Calculated properties

1. Mn3Fe2Se6 in P-3m1: r²SCAN volume 22.1 A^3/atom
2. Ta3Nb2IrB2 in Amm2: r²SCAN volume 14.2 A^3/atom
3. Cs2NiTe2 in Immm: r²SCAN+rVV10 volume 36.1 A^3/atom
4. Nb4SiN2S in P-6m2: r²SCAN+rVV10 volume 13.5 A^3/atom
5. TlRaO2Br in Cmcm: r²SCAN+rVV10 volume 24.9 A^3/atom
6. MgNi2In3Sn2 in Amm2, no spin: r²SCAN volume 20.5 A^3/atom
7. Sn3S13 in P21/m: r²SCAN+rVV10 volume 24.6 A^3/atom
8. RbKFe2F6 in I422: r²SCAN+U volume 14.3 A^3/atom
9. Li2MnOS in I212121: r²SCAN volume 13.3 A^3/atom
10. Mg3NiO4 in I4/mmm: r²SCAN+U volume 9.3 A^3/atom
11. Ca2Mn2O5 in Pbam: r²SCAN+U volume 11.4 A^3/atom
12. BaCl2·2H2O in C2/c: r²SCAN volume 14.4 A^3/atom [expt.: BaH4Cl2O2 (P21/c): volume = 14.52 Å³/atom (diffraction)]
13. Ti5SnS4 in P-6m2: PBE volume 15.9 A^3/atom
14. NbRhSb in P63mc: PBE volume 19.5 A^3/atom
15. H6Si2O in P21: r²SCAN+D4 volume 11.7 A^3/atom [expt.: H6Si2O (P212121): volume = 13.08 Å³/atom (diffraction)]
16. La4Si2Bi in Cc: r²SCAN volume 30.9 A^3/atom
17. Mn2Rh3As in P-3m1: r²SCAN volume 14.0 A^3/atom
18. La2ThN3Cl in R3m: r²SCANh volume 20.3 A^3/atom
19. BaNiN in P42/mmc: r²SCAN+rVV10 volume 18.3 A^3/atom [expt.: BaNiN (Pnma): volume = 19.89 Å³/atom (diffraction)]
20. Li2SrMgF6 in P1: HSE06 volume 12.9 A^3/atom
21. YMg2Si2 in P4/mmm: r²SCAN volume 20.1 A^3/atom
22. ThI3Cl in P21/c: r²SCAN+rVV10 volume 38.2 A^3/atom
23. Cs2MgI4 in Fd-3m: r²SCAN volume 54.2 A^3/atom
24. Li2ZnSn in F-43m: r²SCAN volume 16.9 A^3/atom [expt.: Li2ZnSn (Fm-3m): volume = 18.38 Å³/atom (diffraction)]